Simulation summary

Sn3Ge7Si2 in Cm, +1% biaxial strain in the (010) plane
functional: r²SCAN
volume: 25.5 Å³ per atom

C6H8N2O2 in P21/c
functional: rVV10
volume: 8.5 Å³ per atom
expt.: volume = 9.13 Å³/atom (100 K, diffraction)

FeLiBr2I2 in C2, No. 5, under biaxial strain of -1.5% in the (001) plane
functional: HSE
volume: 38.6 Å³ per atom

VTaSnS6 in P-31m, No. 162
functional: rev-vdW-DF2
remark: not the ground state
volume: 20.5 Å³ per atom

C12H12N2O2 in P-1, at 3 GPa
functional: r²SCAN+D3(BJ)
volume: 7.8 Å³ per atom

BaScP2O8 in P-3m1
functional: r²SCAN
volume: 14.9 Å³ per atom

Cd5S2SeTe2 in I4mm, No. 107
functional: LDA
volume: 23.6 Å³ per atom

sphalerite ZnTe
functional: r²SCAN
volume: 28.6 Å³ per atom
expt.: volume = 28.22 Å³/atom (diffraction)